Simulation summary

Ca₂Y₂AgAuTe₆ in Amm2, no. 38 / HSEsol / computed E_gap 1.27 eV
intermetallic Au₃Ag in Pmm2, no. 25, at 3 GPa / EAM (force field) (remark: without LO-TO splitting) / highest optical phonon frequency at Γ 159 cm^-1
lutetium indium telluride LuInTe₂ in R3m, no. 160 / HSE06 hybrid DFT (remark: doubtful: it includes the strain energy of another functional's geometry) / heat of formation -1.07 eV per atom
cesium copper lead fluoride Cs₂CuPbF₆ in Fm3̄m, no. 225 / r2SCAN meta-GGA / crystallographic density Dx 6.021 g/cm³ / average nearest-neighbour interatomic distance 2.310 Å / cell parameter a 8.953 Å / Cu-site bond length averaged over the 6 nearest neighbours 2.046 Å
La3FeNiAu2 in Cm / HSE06 hybrid DFT (remark: not the ground state; doubtful: the cells may be in different spin or electronic states, so their differences needn't come from the stated change) / enthalpy of mixing ΔH_mix from the C2/m end members La₃Ni₂Au₂ and La₃Fe₂Au₂ -210.2 meV/atom
strontium aluminum molybdenum oxide Sr₃Al₂MoO₉ in P3̄m1, no. 164 / DFT (PBEsol) / K0 171 GPa
BaMgPF in P4/nmm, no. 129 / PET-MAD-S 1.6+D3(BJ) (machine-learned potential) / atomic volume 21.8 Å³ per atom
γ-Si₃N₄, +2.4% uniaxial strain parallel to [001] / DFT (PBEsol) / atomic volume 8.4 Å³ per atom; vs experiment: unstrained Si3N4 (P63/m): volume 10.39 Å³/atom (150 K, diffraction)